First-principles data

1. rock-salt HfC [Fm-3m], B_C, 1 in every 16 substituted: PBE energy of substitution 1.3 eV
2. orthorhombic Cd3Se2S [Cmc21], (010) slab, t_film = 3.7 Å: r2SCAN surface energy 0.3 J m-2
3. orthorhombic Nb6AsP5 [Imm2]: PET-OMAD-S (machine-learned potential) atomic volume 16 Å3/atom
4. monoclinic ordered Ga0.5Al0.5As0.5Sb0.5 [Pm], neutral V_As (site 2 of 2), 32-atom supercell, referenced to the pure elements: PBEsol defect formation energy 3.1 eV
5. wurtzite InSb [P63mc], (10-10) surface, 15.9 Å film: r2SCAN (remark: doubtful: it includes the strain energy of another functional's geometry) surface energy 0.4 J m-2
6. moganite (SiO2) [C2/c], (001) surface, 10.3 Å film: PBEsol surface energy 2.2 J m-2; vs experimental value: SiO2 (phase not stated): mean surface energy = 0.287 J/m²
7. hexagonal ordered Mg0.5Cd0.5Se [P63mc], (10-10) slab, t_film = 11.2 Å: RPBE (remark: doubtful: it includes the strain energy of another functional's geometry) surface energy 0.4 J m-2
8. ZnCl2 [R-3m], sheet, 4 layers: PET-OMat-S+D3(BJ) (machine-learned potential) cleaving energy 0.2 J m-2
9. rhombohedral ZnSiN2 [R3m], (11-20) slab, t_film = 4.6 Å: PBE (remark: doubtful: it includes the strain energy of another functional's geometry) surface energy 1.3 J m-2
10. Ru3RhCo2Al6 [P2/m], (100) surface, 18.6 Å film: PBEsol average nearest-neighbor distance ⟨dNN⟩ 2.504 Å, film thickness t from the outermost nuclear positions 16.71 Å, min. internuclear distance 2.441 Å
11. monoclinic ordered Ga0.75Al0.25P0.5As0.5 [Cm], (010) slab, t_film = 9.8 Å: PBE (remark: doubtful: it includes the strain energy of another functional's geometry) surface energy 0.7 J m-2
12. orthorhombic SnAlCu6 [Pmm2]: r2SCAN+rVV10 (remark: doubtful: it includes the strain energy of another functional's geometry) ΔH_mix relative to Cu3Sn (Pmmn) and Cu3Al (Pmmn) 14.03 meV/atom
13. Ge4STeSe2 [Pm]: HSEsol calculated largest energy gap near the Fermi level 1.137 eV, calculated highest occupied to lowest unoccupied eigenvalue gap 1.137 eV
14. tetragonal zircon VBiO4 [I41/amd]: PET-OMat-S+D3(BJ) (machine-learned potential) atomic volume 15 Å3/atom; vs experimental value: volume = 14.63 Å³/atom (diffraction)
15. rhombohedral Zr3HfCN3 [R3m], neutral N_i, supercell of 32 atoms: r2SCAN near-Fermi-level density of states (DOS, window half-width ≈ 0.4 eV) 0.257 states/eV per atom
16. L12 Ag3Au: PBE near-Fermi-level density of states (DOS, window half-width ≈ 0.2 eV) 0.275 states/eV per atom